Q: What does r²SCAN+rVV10 give for Bi3GeSe6 in Cmc21?
A: The net moment is 0.0 μB/atom.

Task: estimate the HSE06 result for Sb16Se21S3 in P-1.
Answer: calculated least direct gap 1.53 eV

Q: What does r2SCAN give for C4NbScZr2 in Cmmm?
A: The net moment is 0.0 μB/atom.

Task: estimate the r2SCAN result for AgAlSnSe4 in I-4.
Answer: energy of formation -0.6 eV/atom

Q: What does r2SCAN give for CuPd5Se8 in F-43m?
A: The density is 7.03 g/cm³, the energy above competing phases is 19 meV/atom, the cohesive energy is 3.50 eV/atom and the states at Fermi level is 0.50 per eV per atom.

Task: estimate the r²SCAN+rVV10 result for NdDyTe2 in P63mc (remark: 4f levels left out).
Answer: calculated band gap 0.0 eV

Task: estimate the r2SCAN result for IrKS2 in R-3m.
Answer: bulk modulus 78 GPa

Q: What does RPBE give for In4IrMg in I4/mcm (remark: +3.01 eV on another face)?
A: The adsorption energy of C by RPBE is 3.34 eV.

Q: What does r²SCAN+rVV10 give for Cu2In2S5Zn in C2221?
A: The density is 4.69 g/cm³, the energy above competing phases is 3 meV/atom and the cohesive energy is 3.75 eV/atom.

Q: What does GW (G0W0@r²SCAN) give for vanadyl arsenate in P21/c (start: r²SCAN)?
A: The calculated band gap is 4.4 eV.

Task: estimate the r2SCAN result for B2BaPd8Y in P6/mmm.
Answer: density 9.17 g/cm³, energy above competing phases 29 meV/atom, cohesive energy 4.86 eV/atom and states at Fermi level 0.25 per eV per atom

Q: What does HSE06 give for K2NiF4-type O4Sr2Zr?
A: The calculated band gap is 4.7 eV.

Q: What does r2SCAN give for Vac(Al)^× in Al2OsPa in P21/m (in the aluminum-rich limit)?
A: The defect formation energy is 2.2 eV.

Task: estimate the r2SCAN result for Co12Lu2P7 in P-6.
Answer: largest atomic moment 1.24 μB, magnetisation 0.31 T, size of the spin polarisation at Fermi level 27 % and lead of parallel spins over the best other order 11 meV per magnetic atom
As measured, Co12Lu2P7 (P-6) has a saturation moment per atom of 0.19 μB.

Task: estimate the r2SCAN result for the (11-22) face of ordered Hf0.75Zr0.125Ti0.125 in P-6m2.
Answer: surface energy 2.1 J/m2

Task: estimate the RPA on RPBE's orbitals, for r²SCAN+rVV10's lowest face result for MgHgO2 in R-3m.
Answer: surface energy by the RPA 0.54 J/m²

Q: What does HSE06 give for gamma-indium sesquiselenide?
A: The calculated least direct gap is 2.02 eV, the calculated band gap with spin-orbit coupling is 1.92 eV, the density is 5.12 g/cm³ and the energy above competing phases is -20 meV/atom.
When In2Se3 (P61) is measured, the band gap is 2.0 eV (γ, approximate) and the band gap is 1.81 eV (γ). When In2Se3 (P63/mmc) is measured, the density is 5.67 g/cm³.

Task: estimate the r2SCAN result for MgSi2Ti2 in P4/mbm.
Answer: bulk modulus 119 GPa

Task: estimate the r2SCAN result for In5S6Tl in P21/m.
Answer: density 5.23 g/cm³, energy above competing phases -6 meV/atom and cohesive energy 3.36 eV/atom

Task: estimate the r²SCAN0 result for Ba9Ca17O27Pd in P3m1.
Answer: calculated band gap 4.4 eV

Task: estimate the r²SCAN+rVV10 result for the (010) face of AsCdP in Pna21 (remark: from the mean of two faces 0.6 eV apart; about 1.1 eV less on a face of like energy).
Answer: semilocal ionisation energy 5.49 eV and semilocal electron affinity 3.98 eV

Task: estimate the r2SCAN result for C2Ti2Zr in R-3m.
Answer: density 5.21 g/cm³, energy above competing phases 96 meV/atom, cohesive energy 6.86 eV/atom and states at Fermi level 0.58 per eV per atom

Task: estimate the r²SCAN+U result for BiNbO6Ti in Pna21 (remark: the crystal is unstable).
Answer: energy to give off O2 5.10 eV per molecule

Q: What does optB88-vdW give for 1T-platinum disulphide?
A: The volume is 19 Å³/atom.
In experiments on PtS2 (P-3m1), the volume is 18.26 Å³/atom (diffraction).

Q: What does r2SCAN give for ScIn3N4 in Cm?
A: The calculated band gap is 1.1 eV.

Q: What does r²SCANh give for Cd2Si2AsP3 in C2?
A: The net moment is 0.0 μB/atom.

Q: What does r²SCAN+rVV10 give for a neutral S vacancy in Hg3BeS4 in I-42m?
A: The change of the net moment by a vacancy is 0.00 μB.

Q: What does r²SCAN+rVV10 give for Ba4S5Sn in I4?
A: The density is 4.39 g/cm³, the energy above competing phases is 40 meV/atom and the cohesive energy is 4.80 eV/atom.

Q: What does r2SCAN give for CdSb-type zinc monoantimonide?
A: The bulk modulus is 55 GPa.
Experimentally, it has a bulk modulus of 54.8 GPa (roughly, at 300 K, from ultrasonic elastic constants).

Q: What does r²SCAN+rVV10 give for the (101) surface of MgGeSb2 in I-42d?
A: The surface energy is 0.7 J/m2.

Task: estimate the HSE06, as a correction to r²SCAN+rVV10 result for the (0001) face of Ga2HgS2 in R-3m.
Answer: ionisation energy by HSE06 5.50 eV and electron affinity by HSE06 at the most stable face 3.94 eV

Task: estimate the HSE06+D3 result for AsBi3Te6 in R3m.
Answer: calculated least direct gap 0.45 eV, calculated band gap with spin-orbit coupling 0.00 eV, density 7.95 g/cm³ and energy above competing phases 19 meV/atom